Calculated properties

formula & symmetry & system & experimental value & method & remark & result \\
\hline
cubic perovskite rubidium lead iodide & - & constrained to the CsPbI$_3$ lattice & - & MS2 & - & hole effective mass (harmonic mean over directions) 0.124 mₑ \\
orthorhombic Co$_3$Fe$_2$Pt & Cmmm & -1% isotropic strain within the (001) plane & - & EAM (force field) & - & E$_{strain}$ 1.203 meV atom⁻¹; mean in-plane stress (negative in compression) -1.653 GPa \\
tetragonal Cl$_6$PRbSn$_2$ & P4/mmm & - & - & PET-OMat-S (machine-learned potential) & without LO-TO splitting & top zone-centre optical mode 173 cm^-1 \\
WMo3S3Te5 & Cm & +3.6% shear strain between [010] and [001] & - & optB88-vdW & - & m$_e$* 0.65 mₑ \\
Ga2SeS & Pmn21 & - & - & MACE-MPA-0 (machine-learned potential) & - & atomic volume 25.7 Å³/atom \\
Ca4P2O & I4/mmm & +0.75% biaxial strain in the (110) plane & unstrained Ca4P2O (I4/mmm): a = 4.497 Å & LDA & - & a-axis lattice constant 4.416 angstrom; cell length c 14.84 angstrom; D$_{calc}$ 2.734 g cm⁻³; mean nearest-neighbour (NN) spacing 2.489 angstrom; min. O–1NN distance 2.208 angstrom; maximum distance from O to its first-shell neighbors 2.208 angstrom \\
rhombohedral AlGaLu$_2$O$_6$ & R3 & - & - & PBE+D3 & - & ΔE$_f$ -3.03 eV per atom \\
face-centered cubic ruthenium & - & - & Ru (P63/mmc): volume 13.57 Å³/atom (diffraction) & r²SCAN & - & atomic volume 13.6 Å³/atom \\
Nb3MoO6 & R3 & - & - & PBEsol & - & electronic DOS in a window of about ±0.2 eV centered on the Fermi energy 0.626 states/eV per atom \\
tetragonal O$_5$SbTa & I4mm & - & - & PBEsol & - & atomic volume 18.4 Å³/atom \\
tetragonal N$_2$NbTi & P4/mmm & - & - & LDA & - & electronic DOS in a window of about ±0.2 eV centered on the Fermi energy 0.433 states/eV per atom; average Fermi velocity 8.359 10⁵ m/s \\
VOTe & Pmn21 & - & - & PET-OMat-S (machine-learned potential) & doubtful: it relaxed to a cell whose proportions differ from the given one's by over 8% & Voigt–Reuss–Hill shear modulus 18.29 GPa; VRH Young's modulus 45.07 GPa \\
tetragonal Fe$_2$Pd$_3$ & I4/mmm & constrained to the Fe$_2$Co$_3$ lattice & - & PBE & - & calculated band-gap energy 0.00 eV \\
bcc indium & - & - & - & PBE+SOC & - & electronic DOS in a window of about ±0.2 eV centered on the Fermi energy 0.491 states/eV per atom \\
ClScTe & - & freestanding sheet, uniaxial strain ε$_{xx}$ = -2%, x ∥ shortest lattice vector & - & HSEsol & - & conduction band minimum below the vacuum level 4.67 eV \\
orthorhombic Al$_2$As$_2$Ga$_3$P$_3$ & Imm2 & - & - & PBEsol & - & atomic volume 21.2 Å³/atom \\